## Mo2BC (Amm2)
DFT (r2SCAN) results
average DOS within approximately ±0.2 eV of the Fermi level: 0.469 states/eV per atom
mean Fermi velocity ⟨vF⟩: 6.176 10⁵ m/s

## α-Ga2O3 (R-3c)
GW (G0W0 from PBE) results
calculated direct band gap: 4.750 eV
lab value: smallest direct gap = 5.32 eV (corundum)

## CoPt2NiSi2 (R3m), +1.5% biaxial strain in the (0001) plane
SCAN+rVV10 results
atomic volume: 13.3 Å^3/atom

## Cr2PtAu5 (I4/mmm)
hybrid DFT (HSE06) results
average DOS within approximately ±0.2 eV of the Fermi level: 0.245 states/eV per atom
spin polarization near the Fermi level: 42.03 %
maximum spin magnetic moment on a single atom: 4.136 μ_B

## ScGaAl2N4 (P3m1)
hybrid DFT (HSE06) results
calculated band gap: 4.12 eV

## BaCa3S4 (P4/mmm)
DFT (LDA) results
remark: without LO-TO splitting
top zone-centre optical mode: 297 cm-1

## IrPt4 (I4/m)
PET-OMat-S (machine-learned potential) results
B0: 251 GPa

## Ga2S2Te (R3m), on the lattice of Sb2S2Te
r2SCAN+rVV10 results
average DOS within approximately ±0.2 eV of the Fermi level: 0.213 states/eV per atom

## Ca2SbBr (P4/mmm)
DFT-PBEsol results
remark: without LO-TO splitting
top zone-centre optical mode: 204 cm-1

## Se (R-3)
HLE16 results
calculated direct band gap: 1.834 eV
lab value: Se (P3221): smallest direct gap = 1.95 eV (at an unstated temperature)

## TlAlCl2F4 (C2/m)
hybrid DFT (HSE06) results
calculated direct band gap: 3.083 eV

## Cd3Se2Te (C2)
DFT (r2SCAN) results
atomic volume: 27.5 Å^3/atom